Calculated properties

formula & space group & theory & remark & K0 [GPa] & experimental value \\
\hline
KGaO₂ & I4̄2d & DFT (LDA) & - & 76 & - \\
NiPd5 & Cmmm & PET-OMat-S (machine-learned potential) & - & 159 & - \\
SiWO₅ & C2/c & DFT-PBEsol & - & 79 & - \\
CaIr2Al3 & P4/mmm & SevenNet-0 (machine-learned potential) & doubtful: it relaxed to a cell whose proportions differ from the given one's by over 8% & 122 & - \\
Be₂ZnCdTe₄ & Pm & MACE-MPA-0 (machine-learned potential) & - & 51 & - \\
MgCd₂STe₂ & P3m1 & PBEsol+SOC & - & 43 & - \\
Nb8AlGaGe2 & P422 & DFT-PBEsol & - & 185 & - \\
Co2B & C2/m & SevenNet-0 (machine-learned potential) & - & 261 & - \\
Hf₂RhAg₃ & P4mm & MACE-MPA-0 (machine-learned potential) & - & 125 & - \\
Al₇P₃As₃Sb & R3m & PET-MAD-S 1.6 (machine-learned potential) & - & 69 & - \\
BaAgAuGa₂ & Imm2 & PET-OMat-S (machine-learned potential) & - & 53 & - \\
MoSnS₂Te₂ & C2 & PET-OMat-S (machine-learned potential) & doubtful: the cell is unstable against strain in DFT & 7 & - \\
SrHfP2O8 & P-3 & DFT-PBEsol & - & 57 & - \\
Ti₄PtS₅Se₅ & P3m1 & rVV10 & - & 40 & - \\
Nb₂WMo & Fm3̄m & SevenNet-0 (machine-learned potential) & - & 236 & - \\
B2 NiAl & Pm-3m & DFT-r2SCAN & - & 185 & bulk modulus = 158 GPa \\
BeRu₃Ti₄ & Im3̄m & DFT-PBEsol & - & 207 & - \\
Mg₂CuAlSe₄ & I4̄2m & PET-OMAD-S (machine-learned potential) & - & 56 & - \\
MgZnSe₂ & Pna2₁ & DFT-PBEsol & - & 55 & - \\
Ba₂SH₂ & I4/mmm & N12 & - & 39 & - \\
CdPb₃S₃Se & Pmmm & DFT-PBEsol & - & 62 & - \\
Sr₂SnSe₃ & P3̄m1 & MACE-MPA-0 (machine-learned potential) & - & 42 & - \\
Ir₂ZnAl & P4/mmm & HSE03 & - & 237 & - \\
Mg4AlNbO8 & F-43m & DFT-PBEsol & - & 158 & - \\
CoNi₄ & Immm & MACE-MPA-0 (machine-learned potential) & - & 217 & - \\
K₂ZnGeCl₆ & R3 & DFT-PBEsol & - & 6 & - \\
BeOsGe & I4mm & MACE-MPA-0 (machine-learned potential) & - & 255 & - \\
MgTlAsCl₆ & P312 & rVV10+SOC & - & 22 & - \\
MgZr4Cu & P4/mmm & SevenNet-l3i5 (machine-learned potential) & - & 76 & - \\
YNi₂Ge & R3̄m & DFT-HSE06 & - & 109 & - \\
VWRuC & P6̄m2 & DFT-PBEsol & - & 301 & - \\
Zr₄V₂C₃ & P31m & SevenNet-l3i5 (machine-learned potential) & doubtful: the cell is unstable against strain in DFT & 133 & - \\